Calculated properties

Task: estimate the LDA result for a PbSnSeTe(11-20) slab [R3m, rhombohedral] (6.7 Å thick layer).
Answer: CBM depth below vacuum 4.18 eV

Task: estimate the PBEsol result for a freestanding sheet of MoSSe (remark: doubtful).
Answer: CBM depth below vacuum 4.32 eV

Task: estimate the PBEsol+D3(BJ) result for the (11-20) surface of RbLaF4 [R-3m] (6.2 Å film).
Answer: CBM depth below vacuum 0.69 eV

Task: estimate the r2SCAN result for an InAlPAs(11-20) slab [R3m, rhombohedral] (10.2 Å thick layer).
Answer: CBM depth below vacuum 4.28 eV

Q: What does LAK give for a NaCl-type barium oxide(001) slab (11.2 Å thick layer)?
A: The CBM depth below vacuum is 0.95 eV.
When BaO (Fm-3m) is measured, the electron affinity is 0.57 eV (powder, quoted from Tsou and Hensley).

Q: What does PBE give for a Cd2SeS(100) slab [Pmn21, orthorhombic] (6.4 Å thick layer)?
A: The CBM depth below vacuum is 4.18 eV.

Task: estimate the PBE+D3 result for a GeSiO4(010) slab [Pc, monoclinic] (5.1 Å thick layer).
Answer: CBM depth below vacuum 4.06 eV

Q: What does PBE+D3(BJ) give for a freestanding sheet of CaMg2I6 [C2/m, monoclinic] (1L)?
A: The CBM depth below vacuum is 2.75 eV.

Task: estimate the HSEsol result for a freestanding sheet of CdI2-type tin diselenide (5-layer).
Answer: CBM depth below vacuum 5.30 eV
Experimentally, SnSe2 (P-3m1) has an electron affinity of 5.18 eV (n-type).

Q: What does r2SCAN give for a sheet of MoSTe [Cm] (1 layer)?
A: The CBM depth below vacuum is 3.96 eV.

Q: What does HSE03 give for an In2GaAs3(100) slab [I-4m2, tetragonal] (6.3 Å thick layer)?
A: The CBM depth below vacuum is 4.49 eV.

Q: What does LDA give for the (11-20) surface of PbCdSeTe [R3m] (8.5 Å film)?
A: The CBM depth below vacuum is 4.10 eV.

Task: estimate the r2SCAN result for the (111) surface of CaF2 [Fm-3m] (18.8 Å film).
Answer: CBM depth below vacuum 0.86 eV

Task: estimate the r2SCAN result for a sheet of In4Se2TeS (remark: doubtful).
Answer: CBM depth below vacuum 4.22 eV

Task: estimate the revPBE result for the (010) surface of Ga5P2As3 [Cm] (5.9 Å film).
Answer: CBM depth below vacuum 4.68 eV

Q: What does r²SCAN+rVV10 give for a freestanding sheet of SnGeS4 [P2/m, monoclinic] (1L)?
A: The CBM depth below vacuum is 5.57 eV.

Task: estimate the rev-vdW-DF2 result for a zinc-blende SnGe(110) slab (H-terminated 11.0 Å slab).
Answer: CBM depth below vacuum 4.38 eV

Task: estimate the PBE+D3(BJ) result for a freestanding sheet of SrFI [P4/nmm, tetragonal] (1L).
Answer: CBM depth below vacuum 2.11 eV

Q: What does HSE06@PBE give for a phenacite-type germanium nitride(0001) slab (6.2 Å thick layer)?
A: The CBM depth below vacuum is 4.83 eV.

Task: estimate the optB88-vdW result for a hexagonal cadmium telluride(11-20) slab (6.9 Å thick layer).
Answer: CBM depth below vacuum 3.82 eV
As measured, CdTe (F-43m) has an electron affinity of 4.28 eV (p-type).

Task: estimate the WC result for a zinc-blende mercury selenide(110) slab (10.9 Å thick layer).
Answer: CBM depth below vacuum 4.76 eV

Q: What does PBE give for a ferroelectric lithium niobate(11-20) slab [R3c, rhombohedral] (5.1 Å thick layer)?
A: The CBM depth below vacuum is 2.80 eV.
As measured, LiNbO3 (R3c) has an electron affinity of 1.5 eV.

Task: estimate the PBE result for a scheelite lanthanum niobate(001) slab (5.9 Å thick layer).
Answer: CBM depth below vacuum 2.62 eV

Task: estimate the PBEsol result for a HgZn2SeTe2(11-20) slab [P3m1, trigonal] (8.6 Å thick layer).
Answer: CBM depth below vacuum 3.95 eV

Task: estimate the r²SCAN+rVV10 result for a sheet of CrPS4 [C2/m] (2 layers).
Answer: CBM depth below vacuum 4.90 eV

Task: estimate the PW91 result for an AlGaAs2(010) slab [Cm, monoclinic] (17.9 Å thick layer).
Answer: CBM depth below vacuum 3.88 eV

Task: estimate the PBE result for the (11-20) surface of CdZnS2 [R3m] (4.0 Å film).
Answer: CBM depth below vacuum 3.73 eV

Q: What does PBEsol give for a cubic magnesium germanide(111) slab (14.7 Å thick layer)?
A: The CBM depth below vacuum is 2.94 eV.

Q: What does r2SCAN give for the (010) surface of GaAlP2 [Pmc21] (6.7 Å film)?
A: The CBM depth below vacuum is 3.96 eV.

Task: estimate the PBEsol result for the (11-20) surface plane of cadmium tin phosphide (CdSnP2) [P3m1, trigonal] (6.2 Å thick layer).
Answer: CBM depth below vacuum 5.14 eV
Experimentally, CdSnP2 (chalcopyrite, I-42d) has an electron affinity of 4.41 eV.

Task: estimate the LDA result for a freestanding sheet of Mo3S4Se2 [Cm, monoclinic] (2-layer) (remark: doubtful).
Answer: CBM depth below vacuum 4.00 eV

Task: estimate the PBE result for a M'-type lutetium tantalate(010) slab (16.2 Å thick layer).
Answer: CBM depth below vacuum 3.60 eV